Simulation summary

When the (011) orthorhombic Gd3O7Sb surface (space group Cmcm) is calculated with r2SCAN meta-GGA, the surface energy is 1.04 J/m².
We ran linear response in r²SCAN on C15 CaAl2 (space group Fd-3m) and found that its electron-phonon coupling constant is 0.34.
As measured, KPZn (P63/mmc) has a volume of 24.48 Å³/atom (diffraction). We ran r2SCAN meta-GGA on hexagonal KPZn (space group P63/mmc) and found that its cell volume per atom is 24.1 Å³ per atom.
We ran Boltzmann equation in r²SCAN, with Cd's mass set to 200.6 on tetragonal BeCdSe2 (space group I-42d) (temperature: 300, mass of: Cd, mass: 200.6) and found that its average lattice thermal conductivity at 300 K (BTE, r2SCAN) with the atomic mass of one element changed is 5.48 W/(m·K), its maximum directional κ_L at 300 K from the r2SCAN phonon Boltzmann transport equation with one element's mass modified is 5.82 W/(m·K), its minimum over directions of the lattice thermal conductivity κ_l at 300 K from r2SCAN Boltzmann transport with mass substitution on one element is 4.81 W/(m·K), its κ_lat anisotropy ratio (max/min) at 300 K from the r2SCAN phonon BTE with mass substitution on a single element is 1.21, its r2SCAN BTE isotope-pure κ_ph at T = 300 K, averaged over directions, with one element assigned a different mass is 5.63 W/(m·K) and its r²SCAN BTE mode-averaged phonon linewidth normalized by frequency at 300 K with mass substitution on one element is 1.17 %.
We ran r2SCAN meta-GGA on the (113) surface of Fe6AlGe (space group P4/mmm) and found that its surface energy is 2.09 J/m².
We ran r²SCAN+rVV10 on monoclinic Br4Li2Sr (space group C2/m) and found that its ρ is 3.36 g/cm3, its energy relative to competing phases is 53 meV per atom and its cohesive energy E_c is 3.57 eV atom⁻¹.
We ran r2SCAN meta-GGA on tetragonal BaCo2N2 (space group I4/mcm) and found that its shear modulus is 30 GPa and its Young's modulus is 81 GPa.
When Ti2VMo2 (space group I4/mmm) is calculated with r2SCAN meta-GGA, the frequency of the highest optical mode at q = 0 neglecting LO–TO splitting is 287 cm⁻¹, the minimum optical vibrational frequency is 79 cm⁻¹ and the r.m.s. frequency √⟨ω²⟩ of the vibrational modes is 177 cm⁻¹.
When tetragonal NTaZr (space group P4/nmm) is calculated with DFT (PBEsol), the bulk modulus is 230 GPa.
We ran Ziman's formula (on r²SCAN's electron-phonon coupling, with PBEsol's spin-orbit correction) on orthorhombic As5CaTh4 (space group Immm) and found that its (1/ρ)(dρ/dT) of the phonon-limited resistivity at 300 K in r2SCAN with any SOC correction is 0.351 % per K.
When monoclinic Mg2Te3Zn (space group Cc) is calculated with r²SCAN+rVV10, the cell volume per atom is 31.6 Å³ per atom.
When CuAu-I-type MnPt is calculated with revTPSS, the total magnetic moment per atom is 0.00 μB/atom.
We ran r²SCAN+rVV10 on the (321) tetragonal GaTe2Tl surface (space group I4/mcm) and found that its surface energy is 0.37 J/m².
When monoclinic N2NbO2Ta (space group P21) is calculated with r2SCAN meta-GGA, the ρ is 8.64 g/cm3, the energy relative to competing phases is 0 meV per atom and the cohesive energy E_c is 7.03 eV atom⁻¹.
We ran r²SCAN+rVV10 on behierite (BO4Ta) and found that its shear modulus is 174 GPa and its Young's modulus is 438 GPa.
We ran perturbation theory (r²SCAN) on Cu2In2SiS6 (space group C2) (temperature: 600, bands: hse06, carriers: holes, doping: 19) and found that its optical dielectric constant (AMSET input) is 6.8.